{"formula": "monoclinic As2La", "sg": "P21/m, monoclinic", "measured": "As2La (Cc): volume = 24.90 Å³/atom (295 K, diffraction)", "xc": "HSE06 hybrid DFT", "mean atomic volume [Å³/atom]": 24.7}
{"formula": "rhombohedral GaIn2N5Y2", "sg": "R-3m, rhombohedral", "xc": "r2SCAN meta-GGA", "mean atomic volume [Å³/atom]": 12.7}
{"formula": "monoclinic GaGeKS2Se2", "sg": "C2, monoclinic", "xc": "DFT (PBEsol)", "mean atomic volume [Å³/atom]": 27.3}
{"formula": "hexagonal LaPdSn", "sg": "P-6m2, hexagonal", "xc": "r2SCAN meta-GGA", "mean atomic volume [Å³/atom]": 25.3}
{"formula": "W4Nb3Mo", "sg": "Cm", "case": "+1.5% biaxial strain in the (001) plane", "xc": "DFT (PBEsol)", "mean atomic volume [Å³/atom]": 16.5}
{"formula": "LiAgPtSn", "sg": "F-43m", "xc": "DFT-LDA", "mean atomic volume [Å³/atom]": 15.9}
{"formula": "monoclinic AgAl5", "sg": "C2/m, monoclinic", "xc": "r2SCAN+rVV10", "mean atomic volume [Å³/atom]": 16.1}
{"formula": "orthorhombic Al4Ni2ScY", "sg": "Amm2, orthorhombic", "xc": "MACE-MPA-0 (machine-learned potential)", "mean atomic volume [Å³/atom]": 16.8}
{"formula": "orthorhombic Br2LiRb", "sg": "Immm, orthorhombic", "case": "pressure: 6 GPa", "measured": "Br2LiRb (Cmcm) at ambient pressure: volume = 31.56 Å³/atom (diffraction)", "xc": "r2SCAN meta-GGA", "mean atomic volume [Å³/atom]": 25.5}
{"formula": "wulfenite (MoO4Pb)", "sg": "I41/a, tetragonal", "case": "pressure: 3 GPa", "measured": "MoO4Pb (I41/a) at ambient pressure: volume = 14.88 Å³/atom (diffraction)", "xc": "AM05", "mean atomic volume [Å³/atom]": 14.2}
{"formula": "rhombohedral CdHg3Te5Zn", "sg": "R3m, rhombohedral", "xc": "r2SCAN+SOC", "mean atomic volume [Å³/atom]": 33.8}
{"formula": "orthorhombic In2Mn3Ti6Tl", "sg": "Cmmm, orthorhombic", "xc": "r2SCAN meta-GGA", "mean atomic volume [Å³/atom]": 16.0}
{"formula": "tetragonal Cu2Hf3Rh", "sg": "P4/mmm, tetragonal", "xc": "TM", "mean atomic volume [Å³/atom]": 16.6}
{"formula": "rhombohedral CaIrLa2", "sg": "R3m, rhombohedral", "xc": "HSE06 hybrid DFT", "mean atomic volume [Å³/atom]": 38.4}
{"formula": "Ga4AlN4Sb", "sg": "Imm2", "xc": "r2SCAN-L", "mean atomic volume [Å³/atom]": 13.6}
{"formula": "tetragonal Au3Mn2", "sg": "I4/mmm, tetragonal", "xc": "DFT (PBEsol)", "remark": "not the ground state", "mean atomic volume [Å³/atom]": 15.9}
{"formula": "rhombohedral MnTa2V3", "sg": "R-3m, rhombohedral", "xc": "r2SCAN meta-GGA", "mean atomic volume [Å³/atom]": 14.4}
{"formula": "tetragonal BeGeTe4Zn", "sg": "I-4, tetragonal", "xc": "HSE06 hybrid DFT", "mean atomic volume [Å³/atom]": 28.7}
{"formula": "orthorhombic Al2Te5", "sg": "Cmc21, orthorhombic", "xc": "r2SCAN+rVV10", "mean atomic volume [Å³/atom]": 32.9}
{"formula": "rhombohedral HfO3Zn", "sg": "R3c, rhombohedral", "xc": "DFT (PBEsol)", "mean atomic volume [Å³/atom]": 11.5}
{"formula": "tetragonal Ga2GeTe", "sg": "I-42d, tetragonal", "xc": "DFT (PBEsol)", "mean atomic volume [Å³/atom]": 26.3}
{"formula": "Mn2FeC6As6", "sg": "P-31m", "xc": "DFT (PBEsol)", "mean atomic volume [Å³/atom]": 19.5}
{"formula": "Pd3Al", "sg": "Pm-3m", "xc": "MACE-MPA-0 (machine-learned potential)", "mean atomic volume [Å³/atom]": 15.0}
{"formula": "trigonal F6HgRbSc", "sg": "P312, trigonal", "case": "uniaxially strained by -1.2% along [11-20]", "xc": "r2SCAN meta-GGA", "mean atomic volume [Å³/atom]": 19.2}
{"formula": "monoclinic Ag2Sr", "sg": "C2/m, monoclinic", "measured": "Ag2Sr (Imma): volume = 25.57 Å³/atom (diffraction)", "xc": "DFT (PBEsol)", "mean atomic volume [Å³/atom]": 24.5}
{"formula": "tetragonal Cl2FRb", "sg": "P4/mmm, tetragonal", "xc": "HSE06 hybrid DFT", "mean atomic volume [Å³/atom]": 27.9}
{"formula": "orthorhombic HfOTi2", "sg": "Cmmm, orthorhombic", "xc": "HSE06 hybrid DFT", "mean atomic volume [Å³/atom]": 14.4}
{"formula": "tetragonal CrZr5", "sg": "P4/mmm, tetragonal", "xc": "PET-OMat-S (machine-learned potential)", "mean atomic volume [Å³/atom]": 21.2}
{"formula": "tetragonal MgRuSc2", "sg": "P4/mmm, tetragonal", "case": "pressure: 1.5 GPa", "xc": "PET-OMat-S (machine-learned potential)", "mean atomic volume [Å³/atom]": 20.0}
{"formula": "tetragonal Pd3Sc2Zr", "sg": "P4/mmm, tetragonal", "xc": "MACE-MPA-0 (machine-learned potential)", "mean atomic volume [Å³/atom]": 18.4}
{"formula": "WTiC2", "sg": "R-3m", "xc": "DFT-LDA", "mean atomic volume [Å³/atom]": 9.9}
{"formula": "monoclinic Hf2SeTe5Zr", "sg": "Cm, monoclinic", "xc": "optB88-vdW", "mean atomic volume [Å³/atom]": 30.9}